Calculated properties

SiO2 (P6222) by AM05 → atomic volume 13.9 Å³/atom; vs lab value: volume 13.23 Å³/atom (diffraction)
Ga₂ZnRuSc₄ (R3̄m) by PET-OMAD-S (machine-learned potential) → atomic volume 17.5 Å³/atom
In₂SeS (P6̄m2) by PBE+D3(BJ) → atomic volume 27.7 Å³/atom
Re₂TaTi (Pmmm), ε_biax = +1% in the (010) plane by GGA-PBEsol → atomic volume 15.5 Å³/atom
Nb₃TiO₈ (P2/m) by GGA-PBEsol → atomic volume 11.3 Å³/atom
Mn₂SSe (P3m1), ε_biax = +0.8% in the (101̄0) plane by GGA-PBE (remark: not the ground state) → atomic volume 24.7 Å³/atom
Nb₂TaVN₄ (P6̄m2), P6̄m2-ordered, unlike-pair fraction 18% by PET-OMat-S (machine-learned potential) → atomic volume 10.5 Å³/atom
B2 ScRu (Pm-3m) by GGA-PBEsol → atomic volume 15.9 Å³/atom; vs lab value: volume 16.43 Å³/atom (diffraction)
NiSb2 (Pnnm), -0.5% biaxial strain in the (010) plane by PET-MAD-S 1.6 (machine-learned potential) → atomic volume 21.0 Å³/atom; vs lab value: unstrained NiSb2 (Pnnm): volume 20.95 Å³/atom (diffraction)
Sc4GaN5 (R3m) by GGA-PBEsol → atomic volume 13.7 Å³/atom
AlLuLa₂O₆ (C2/m), [010] axis strained uniaxially by -1.2% by r²SCAN → atomic volume 12.7 Å³/atom
MgS (P6₃mc) by GGA-PBEsol → atomic volume 22.5 Å³/atom; vs lab value: MgS (Fm-3m): volume 17.61 Å³/atom (diffraction)
AlB2P2Sb (P3m1) by r²SCAN → atomic volume 16.8 Å³/atom
RhRu₁₁ (Pmm2) by SevenNet-l3i5 (machine-learned potential) → atomic volume 13.9 Å³/atom
Ti₂CN (R3̄m) by PET-MAD-S 1.6 (machine-learned potential) → atomic volume 9.9 Å³/atom
AlGa₃As₄ (P3m1), ε_biax = +0.5% in the (0001) plane by GFN1-xTB (tight binding) → atomic volume 23.6 Å³/atom